DFT results

Within r²SCAN, LaZnH in P4/mmm is found to have an energy of formation of -0.36 eV/atom.
Li2SrSb2 in I4/mmm was studied in PBE, where its volume equals 25.7 Å³/atom.
Fe11Co3Au2 in Pm-3m was studied in r²SCAN, where its volume equals 12.5 Å³/atom.
BiHgO2I in Pbcn was studied in r2SCAN+D4, where its density equals 8.48 g/cm³ and its energy above competing phases equals 45 meV/atom.
Within r2SCAN+rVV10, TlGaSb2O8 in Imm2 is found to have a shear modulus of 64 GPa and a Young's modulus of 174 GPa.
Cr2V3Se6 in P-31m was studied in r²SCAN, where its volume equals 19.2 Å³/atom.
Within r2SCANh, MoSb2O6 in Fmm2 is found to have a calculated band gap of 3.16 eV.
Within r2SCAN+U, LiVTc2O6 in Pnnm is found to have a net moment of 0.00 μB/atom.
Within PBEsol+DMFT at 600 K, RbCu3PdO6 in P-3m1 (double counting: following, kelvin: 600) is found to have a magnetic ions' share of the states at the poorer edge of the gap by DMFT, taken as 0 if there is no gap or a wide band sets it of 0.0 %.
CaNiGe in Pnma was studied in r²SCAN, where its calculated band gap equals 0.00 eV.
GaSi6P in I-4 was studied in r2SCAN+rVV10, where its net moment equals 0.00 μB/atom.
Pd2SnSb in P-6m2 was studied in r²SCAN, where its volume equals 20.3 Å³/atom.
TaPt in P4/mmm was studied in PBE, where its shear modulus equals 117 GPa and its Young's modulus equals 303 GPa.
Measurements on Cu(OH)F (P21/c) find a volume of 9.87 Å³/atom (diffraction). Cu(OH)F in P21 was studied in r2SCAN+rVV10, where its volume equals 8.9 Å³/atom.
Within r2SCAN+U, Rb2MnBr5 in P4/mmm is found to have an energy of formation of -1.48 eV/atom.
Within r²SCAN, LuSbTe in P4/nmm (no spin) is found to have a density of 8.65 g/cm³, a cohesive energy of 4.15 eV/atom and a states at Fermi level of 0.16 per eV per atom.
Within optB86b-vdW, Th2ONTe2 in Immm is found to have an energy of formation of -2.14 eV/atom.
Within r2SCAN+rVV10, TlPbCuO2 in P-1 is found to have an energy of formation of -0.82 eV/atom.
SrAlGeF in P3m1 was studied in r²SCAN, where its density equals 4.14 g/cm³, its energy above competing phases equals 119 meV/atom and its cohesive energy equals 4.31 eV/atom.
Within r²SCAN, LaZn2Ga2 in Imm2 is found to have a net moment of 0.00 μB/atom.
Within r²SCAN, NbGaSb in P4/nmm is found to have a bulk modulus of 126 GPa.
Zr3TaNi2 in Fmm2 was studied in PBE, where its energy of formation equals -0.28 eV/atom.
Within r2SCAN+D4, Li3MoBr6 in R3m is found to have a net moment of 0.00 μB/atom.
In experiments on Na2PdO2 (orthorhombic), the density is 4.6 g/cm³ (X-ray density, X-ray diffraction). Na2PdO2 in Immm was studied in r²SCAN, where its density equals 4.55 g/cm³, its energy above competing phases equals -78 meV/atom and its cohesive energy equals 3.62 eV/atom.